Simulation summary

At the SevenNet-l3i5 (machine-learned potential) level, body-centered cubic Ag shows a volume per atom of 18 Å3/atom. When Ag (Fm-3m) is measured, the volume is 17.06 Å³/atom (diffraction). At the HSE06 level, Nb4Mn4Ni4Zn3Ga (P-43m) shows a N(E) within ~0.4 eV of EF of 0.312 states/eV per atom. According to PBEsol, BiMnKCl6 (P312, trigonal) (spins alternating (10-10) planes) has a volume per atom of 30 Å3/atom. At the r²SCAN level, LaInH6 (R-3m) shows a N(E) within ~0.2 eV of EF of 0.078 states/eV per atom. At the LDA level, IrSr2 (C2/m, monoclinic) shows a volume per atom of 29 Å3/atom. At the r²SCAN level, Ga3Co2Mn (P4/mmm, tetragonal) shows a volume per atom of 12 Å3/atom. According to r²SCAN, NbBiO4 (I41/a, tetragonal) has a theoretical band gap Eg of 3.2 eV. When NbBiO4 (phase not stated) is measured, the band gap is 2.6 eV. According to r²SCAN, CuGa2Te4 (Aem2) has a formation energy of -0.3 eV atom⁻¹.